At the r2SCAN meta-GGA level, yttrium cobalt boride (YCo12B6) (space group R-3m) shows a compression modulus of 215 GPa.

At the r2SCAN meta-GGA level, wurtzstannite Cu2MnGeSe4 shows a compression modulus of 64 GPa.

At the DFT (PBEsol) level, titanium niobium aluminum carbide (Ti3NbAl2C2) (space group P3m1) shows a compression modulus of 157 GPa.

At the r2SCAN meta-GGA level, CdGaSbTe (space group R3m) shows a compression modulus of 45 GPa.

At the r2SCAN meta-GGA level, magnesium orthotellurate (space group R3) shows a compression modulus of 151 GPa.

At the r2SCAN meta-GGA level, tungsten iron boride (WFeB) (space group Pnma) shows a compression modulus of 287 GPa.

At the r2SCAN meta-GGA level, chromium tetraboride (space group Pnnm) shows a compression modulus of 282 GPa. When it is measured, the bulk modulus is 230 GPa (powder, high-pressure X-ray diffraction).

At the r2SCAN+rVV10 level, copper ruthenium oxide (CuRuO4) (space group Pnc2) shows a compression modulus of 202 GPa.

According to r2SCAN+U+rVV10, manganese(II) chromite (space group Fd-3m) has a compression modulus of 192 GPa. In experiments on it, the bulk modulus is 212 GPa (powder, 300 K, synchrotron XRD in helium-loaded diamond-anvil cell).

At the r2SCAN meta-GGA level, the Re-Co compound Re3Co (space group P63/mmc) shows a compression modulus of 353 GPa.

According to r2SCAN meta-GGA, NdAsO4 (space group I41/a) has a compression modulus of 149 GPa.

At the r2SCAN meta-GGA level, Gd2NCl3 (space group P-1) shows a compression modulus of 36 GPa.

At the r2SCAN meta-GGA level, Nb2CuSi2 (space group C2/m) shows a compression modulus of 197 GPa.

According to r2SCAN+rVV10, barium magnesium phosphide (Ba2MgP2) (space group Cmc21) has a compression modulus of 42 GPa.

At the r2SCAN meta-GGA level, KNi2Ge2 (space group I4/mmm) shows a compression modulus of 32 GPa.

At the r2SCAN+rVV10 level, Cd3TeS2 (space group Cmc21) shows a compression modulus of 55 GPa.

According to r2SCAN meta-GGA, cesium samarium tungsten oxide (CsSmW2O8) (space group C2/c) has a compression modulus of 99 GPa.

At the r2SCAN+U level, Ni5O6 (space group C2/m) shows a compression modulus of 165 GPa.

At the r2SCAN meta-GGA level, zinc titanium nitride (ZnTi6N4) (space group R-3m) shows a compression modulus of 191 GPa.

At the r2SCAN+rVV10 level, Sb2N5F11 (space group C2/c) shows a compression modulus of 16 GPa.

At the DFT (PBEsol) level, lanthanum ruthenium silicide (LaRuSi3) (space group I4mm) shows a compression modulus of 126 GPa.

According to r2SCAN meta-GGA, perovskite DyVO3 has a compression modulus of 203 GPa.

According to DFT (PBEsol), the Mg-Rh compound MgRh3 (space group Imm2) has a compression modulus of 209 GPa.

At the r2SCAN+rVV10 level, calcium bismuth iron sulfide (Ca2BiFeS5) (space group Pnma) shows a compression modulus of 44 GPa.

According to r2SCAN+rVV10, lead zirconium selenide (PbZr4Se8) (space group R-3m) has a compression modulus of 40 GPa.

According to r2SCAN meta-GGA, Y10Ge3Si3 (space group P-62m) has a compression modulus of 75 GPa.

At the r2SCAN+rVV10 level, the Sr-Zn-Bi compound Sr3Zn2Bi4 (space group C2/m) shows a compression modulus of 37 GPa.

At the DFT (PBEsol) level, the Sc-Ti-Pb compound ScTi2Pb (space group Cmcm) shows a compression modulus of 91 GPa.

At the r2SCAN+U+rVV10 level, Cu5V2O10 (space group P-1) shows a compression modulus of 72 GPa.

At the r2SCAN+rVV10 level, the Tm-Cu-Al compound Tm6Cu2Al (space group Immm) shows a compression modulus of 63 GPa.

At the r2SCAN+rVV10 level, the La-Mg-Sn compound La3Mg7Sn4 (space group C2/m) shows a compression modulus of 52 GPa.

At the r2SCAN+rVV10 level, NaGaP (space group C2/m) shows a compression modulus of 39 GPa.